NaCrP2S6 (space group P21/c)
functional: DFT (r2SCAN)
calculated least direct gap: 2.08 eV

manganese disulfide (space group P21/c)
functional: DFT (r2SCAN)
calculated least direct gap: 0.91 eV

Ag3Mg2SbO6 (space group P3112)
functional: GW (G0W0@r²SCAN)
calculated least direct gap: 2.60 eV
quasiparticle weight at valence top: 0.76
quasiparticle weight at conduction bottom: 0.79
calculated band gap with spin-orbit coupling: 2.59 eV
calculated least direct gap with spin-orbit coupling: 2.59 eV

C11H10CdN2O5 (space group P-1)
functional: hybrid DFT (HSE06)
calculated least direct gap: 4.15 eV
calculated band gap with spin-orbit coupling: 4.15 eV

Na3Mg2PaTe6 (space group C2/m)
functional: hybrid DFT (HSE06)
calculated least direct gap: 2.14 eV
calculated band gap with spin-orbit coupling: 1.83 eV
calculated least direct gap with spin-orbit coupling: 1.87 eV

MgV3I8 (space group C2/m)
functional: r²SCAN+U+rVV10
calculated least direct gap: 2.86 eV
calculated band gap with spin-orbit coupling: 2.81 eV

Hg7P4Br6 (space group P21/c)
functional: r²SCAN+rVV10
calculated least direct gap: 2.04 eV
calculated band gap with spin-orbit coupling: 1.89 eV

Rb4PuF10 (space group P4/m)
functional: hybrid DFT (HSE06)
calculated least direct gap: 3.78 eV

Sm3FeAlS7 (space group P63)
functional: hybrid DFT (HSE06)
remark: 4f levels left out
calculated least direct gap: 2.81 eV

CaV4O8 (space group C2/m)
functional: hybrid DFT (HSE06)
calculated least direct gap: 1.80 eV

aluminium phosphate (space group C2)
functional: hybrid DFT (HSE06)
calculated least direct gap: 7.48 eV
calculated band gap with spin-orbit coupling: 7.43 eV
measured: AlPO4 (phase not stated): optical gap 8.1 eV

Li2SnTeO6 (space group Pnn2)
functional: hybrid DFT (HSE06)
calculated least direct gap: 4.21 eV
calculated band gap with spin-orbit coupling: 4.21 eV
calculated least direct gap with spin-orbit coupling: 4.21 eV
measured: band gap 4.0 eV

C10H12N2O2 (space group P21)
functional: hybrid DFT (HSE06)
calculated least direct gap: 3.09 eV
calculated band gap with spin-orbit coupling: 3.07 eV

Li4RuIrO6 (space group C2)
functional: hybrid DFT (HSE06)
calculated least direct gap: 1.14 eV

Sr5B4TeO14 (space group P4/mnc)
functional: DFT (r2SCAN)
calculated least direct gap: 3.69 eV
calculated band gap with spin-orbit coupling: 3.55 eV

antimony(III) sulfate (space group R-3c)
functional: DFT (r2SCAN)
calculated least direct gap: 4.30 eV
calculated band gap with spin-orbit coupling: 4.11 eV

C2H8AgAsF6N2 (space group Pnma)
functional: hybrid DFT (HSE06)
calculated least direct gap: 4.16 eV
calculated band gap with spin-orbit coupling: 4.14 eV

Li3Tl3MnCl8 (space group R-3m)
functional: hybrid DFT (HSE06)
calculated least direct gap: 3.02 eV
calculated band gap with spin-orbit coupling: 2.72 eV

SiO2 (space group C2/m)
functional: hybrid DFT (HSE06)
calculated least direct gap: 7.59 eV
calculated band gap with spin-orbit coupling: 7.53 eV
measured: SiO2 (P42/mnm): optical gap 8.75 eV (single crystal, 290 K, optical absorption threshold); SiO2 (amorphous, fused silica): band gap 9.0 eV (298 K)

RbCuNpSe3 (space group Cmcm)
functional: hybrid DFT (HSE06)
calculated least direct gap: 1.92 eV

RbKB2Br8 (space group R-3)
functional: hybrid DFT (HSE06)
calculated least direct gap: 5.91 eV
calculated band gap with spin-orbit coupling: 5.78 eV
calculated least direct gap with spin-orbit coupling: 5.78 eV

CoTaNbO6 (space group P42nm)
functional: hybrid DFT (HSE06)
calculated least direct gap: 3.50 eV
calculated band gap with spin-orbit coupling: 3.45 eV

Sr2O(OH)2 (space group P-3m1)
functional: hybrid DFT (HSE06)
calculated least direct gap: 5.06 eV
calculated band gap with spin-orbit coupling: 5.04 eV

BaInSiH (space group P3m1)
functional: DFT (r2SCAN)
calculated least direct gap: 1.14 eV

strontium iron niobate (space group I4/m)
functional: hybrid DFT (HSE06)
calculated least direct gap: 3.59 eV

lithium nitridoferrate(II) (space group P-1)
functional: DFT (r2SCAN)
calculated least direct gap: 0.86 eV

C22H14N2 (space group P-1)
functional: hybrid DFT (HSE06)
calculated least direct gap: 3.25 eV
calculated band gap with spin-orbit coupling: 3.22 eV

hafnium trisulfide (space group P21/m)
functional: GW (G0W0@r²SCAN)
calculated least direct gap: 2.39 eV
quasiparticle weight at valence top: 0.77
quasiparticle weight at conduction bottom: 0.79
calculated band gap with spin-orbit coupling: 2.34 eV
calculated least direct gap with spin-orbit coupling: 2.37 eV
measured: optical gap 2.8 eV (ZrSe3 type, optical absorption); HfS3 (monoclinic ZrSe3-type, P21/m): smallest direct gap 2.3 eV (nanostructure, UV-vis-NIR absorption)

Rb3Nd(BO3)2 (space group P-3m1)
functional: hybrid DFT (HSE06)
remark: 4f levels left out
calculated least direct gap: 4.38 eV

Li2HfSe3 (space group C2/m)
functional: hybrid DFT (HSE06)
calculated least direct gap: 2.11 eV
calculated band gap with spin-orbit coupling: 1.85 eV
calculated least direct gap with spin-orbit coupling: 2.09 eV

CaYPS (space group R3m)
functional: DFT (r2SCAN)
calculated least direct gap: 1.56 eV

Y2NiCoO6 (space group R-3)
functional: hybrid DFT (HSE06)
calculated least direct gap: 2.06 eV